DFT results

Q: What does PBE+D3 give for a film, in (010) orientation, of InGaAlAs3 (~10 Å thick ({100} of the parent tetragonal lattice), outermost As replaced by Sb)?
A: The E_vac − E_CBM is 4.1 eV.

Q: What does LAK give for MoWPt4NiSi5 (Pm) (remark: doubtful: it includes the strain energy of another functional's geometry)?
A: The formation energy per atom is -0.4 eV/atom.

Task: estimate the PBEsol result for RhIrO4(0 1 0) surface (Cmmm) (6.4 Å thick film).
Answer: work function 6.2 eV

Task: estimate the MACE-MPA-0 (machine-learned potential) result for YSc2N3 (P-3m1).
Answer: average volume per atom 13 Å3/atom

Q: What does PBE+D3(BJ) give for Ti3ZrS8 (P2/m)?
A: The theoretical density is 3.599 g/cm3, the ⟨d_NN⟩ is 2.433 Å, the unit-cell edge length a is 5.951 Å, the b lattice parameter is 3.436 Å, the unit-cell edge length c is 11.08 Å and the β (conventional cell) is 90.10 °.

Task: estimate the SevenNet-0 (machine-learned potential) result for EuCo2As2(1 0 1) surface (I4/mmm) (11.1 Å thick film).
Answer: surface formation energy 0.8 J/m²

Q: What does r²SCAN+rVV10 give for Pb substituting for Ga in wurtzite GaAs (P63mc) (1 in 24) (remark: doubtful)?
A: The total magnetization of the cell is 0.250 μ_B and the largest local magnetic moment (spin contribution) is 0.023 μ_B.

Task: estimate the PBE result for the (001) surface of In (Fm-3m) (9.6 Å film).
Answer: surface formation energy 0.3 J/m²
As measured, In (I4/mmm) has a mean surface energy of 0.6 J/m².

Task: estimate the PBEsol result for HfTiN(1 0 0) surface (Cmmm) (3.5 Å thick film).
Answer: ⟨d_NN⟩ 2.093 Å, z_max − z_min of the slab's atomic positions 2.552 Å and minimum nearest-neighbour distance 2.016 Å

Task: estimate the PBEsol result for C54 TiSi2(0 0 1) surface (Fddd) (8.5 Å thick film).
Answer: surface formation energy 2.2 J/m²

Q: What does PBE give for an indium dopant on a tin site in Pb3SnS4 (P4/mmm) (1 of 4 replaced) (remark: doubtful: it includes the strain energy of another functional's geometry)?
A: The ΔE_sub is 0.2 eV.

Q: What does PBE give for Y3ScGaInN6 (Cm)?
A: The effective mass of electrons is 0.32 m0.

Q: What does PBEsol give for the (010) surface of Pb6SSe2Te3 (C2/m) (13.2 Å film)?
A: The surface formation energy is 0.4 J/m².

Task: estimate the PBEsol result for GaP(1 1 0) surface (5.8 Å thick film).
Answer: E_vac − E_CBM 5.1 eV
As measured, it has an electron affinity of 3.45 eV (single crystal, (110) face, cleaved surface, approximate preliminary value, photoemission).

Task: estimate the r²SCAN result for the (010) surface of InAlBi2 (Amm2) (12.1 Å film).
Answer: work function 4.3 eV

Task: estimate the PBE result for MgZrN2(11-20) surface (R-3m) (8.0 Å thick film).
Answer: surface formation energy 2.5 J/m²

Q: What does SevenNet-0 (machine-learned potential) give for the (110) surface of Nb2W3 (C2/m) (4.3 Å film)?
A: The surface formation energy is 3.1 J/m².

Q: What does SevenNet-0 (machine-learned potential) give for Nb2CN(11-20) surface (R-3m) (9.4 Å thick film)?
A: The surface formation energy is 2.0 J/m².

Task: estimate the SCAN result for rock salt MgS.
Answer: average volume per atom 17 Å3/atom
Experiment gives it a volume of 17.61 Å³/atom (diffraction).

Q: What does PBE give for a neutral indium-on-phosphorus antisite defect (site 3 of 3) in In2PAs (Pm) (24-atom simulation cell, with respect to the elemental phases) (remark: doubtful: it includes the strain energy of another functional's geometry)?
A: The defect formation enthalpy ΔH_f is 2.5 eV.

Task: estimate the PBE result for Co2NiSi6(1 0 0) surface (Immm) (3.8 Å thick film).
Answer: surface formation energy 1.5 J/m²

Task: estimate the PBEsol result for CoIr2Ni5Si8 (Pm).
Answer: formation energy per atom -0.6 eV/atom

Task: estimate the MACE-MPA-0 (machine-learned potential) result for GaAl2N2As(1 0 0) surface (P21) (5.2 Å thick film).
Answer: surface formation energy 0.5 J/m²

Q: What does rev-vdW-DF2 give for CoNi(0 0 1) surface (Fd-3m) (3.5 Å thick film) (remark: doubtful: it includes the strain energy of another functional's geometry)?
A: The surface formation energy is 2.7 J/m².